Simulation summary

At the PBE+D3(BJ) level, rhombohedral ordered In₀.₇₅Ga₀.₂₅Se₀.₅S₀.₅ (No. 160) (-1% biaxial strain in the (0001) plane) shows a calculated electronic band gap of 0.79 eV. At the PBE0@PBE level, an atomically thin sheet of ordered WS₁.₅Se₀.₅ shows a calculated electronic band gap of 3.09 eV. According to HSE06, MgZnSn2O6 (R3) has a calculated electronic band gap of 3.74 eV. According to PBEsol, rhombohedral Nb₃TaCB₃ (No. 160) has a calculated electronic band gap of 0.00 eV. At the PBE level, an atomically thin sheet of ordered TiS₁.₅Se₀.₅ (+1% uniaxial strain along a shortest lattice vector) shows a calculated electronic band gap of 0.55 eV. According to HSE06@PBE, rhombohedral ordered YIn₀.₅Ga₀.₅O₃ (No. 146) (+4.5% shear strain between [1-100] and [0001]) has a calculated electronic band gap of 4.47 eV. According to PBEsol, indium phosphide (InP) (+1.2% biaxial strain in the (110) plane) has a calculated electronic band gap of 0.21 eV. In experiments on unstrained InP (zinc-blende, F-43m), the band gap is 1.29 eV. According to HSE06@PBE, trigonal ordered Mg₀.₅Zn₀.₅O (No. 156) (+2.4% biaxial strain in the (0001) plane) has a calculated electronic band gap of 3.42 eV. In the lab, Mg0.5Zn0.5O (alloy) shows a band gap of 4.5 eV (film, metastable solid solution). At the PBEsol level, monoclinic palladium nickel silicide (PdNiSi₂) (No. 4) (-1.5% uniaxial strain along [001]) shows a calculated electronic band gap of 0.00 eV. According to PBEsol, β-palladium hydride (+0.8% biaxial strain in the (001) plane) has a calculated electronic band gap of 0.00 eV. Experimentally, unstrained PdH (Fm-3m) has a band gap of 0 eV (a metal, no gap). According to GW (G0W0@PBE), PbBrI (P3m1) has a calculated electronic band gap of 3.39 eV. At the HSE06 level, monoclinic ordered Sn₀.₅Ge₀.₅Te (No. 12) (C2/m order) (remark: doubtful: the step to a band edge, which was taken from another method's bands, may not hold here) shows a calculated electronic band gap of 0.00 eV.